DFT-PBE gives Cs2SnP2 (Ibam) a total magnetic moment per atom of 0.00 Bohr magnetons per atom. r²SCAN+rVV10 predicts that Cs2OsO4Br2 (R3m) has a volume per atom of 31.5 Å3/atom. DFT (r2SCAN) predicts that MgGe2Se3 (P-3m1, No. 164) has a formation enthalpy of -0.54 eV per atom. r²SCAN+rVV10 predicts that Ca2Mg(BO3)2 (C2/m, No. 12) has a formation enthalpy of -3.10 eV per atom. rev-vdW-DF2 predicts that TlOH (R-3m, No. 166) has a total magnetic moment per atom of 0.00 Bohr magnetons per atom. hybrid DFT (HSE06) gives RbPtTl3Pb (Pmm2, No. 25) a formation enthalpy of -0.10 eV per atom. DFT-PBEsol gives La13Sm3Mg4Cu4 (R3m, No. 160) a formation enthalpy of -0.05 eV per atom. hybrid DFT (HSE06) gives Li2CdHfS4 (Pmn21, No. 31) a volume per atom of 23.1 Å3/atom. PBE force theorem predicts that Fe2Co4AlSi (P4/mmm, No. 123) (transition: Curie) has a Curie–Weiss temperature from the magnetic force theorem of 1304 K, an energy width of the spin-wave dispersion within the force-theorem approach of 718 meV and a spin-wave stiffness D from the magnetic force theorem of 492 meV Å². DFT (r2SCAN) gives Gd2ReRu3 (P63/mmc, No. 194) a maximum local magnetic moment of 7.12 μB, a saturation magnetization of 1.49 T, a modulus of the electron spin polarization P(EF) of 3 % and a FM stabilisation energy against the most favourable competing order of 17 meV per magnetic atom. DFT-PBE gives CaFe2O4 (I-4, No. 82) a computed lowest direct bandgap of 1.56 eV. Experimentally, CaFe2O4 (Pnma) has a band gap of 1.9 eV (p-type). r²SCAN+U gives MnF2 (P42/nmc) a volume per atom of 11.7 Å3/atom. Experiment gives MnF2 (P42/mnm) a volume of 13.10 Å³/atom (diffraction).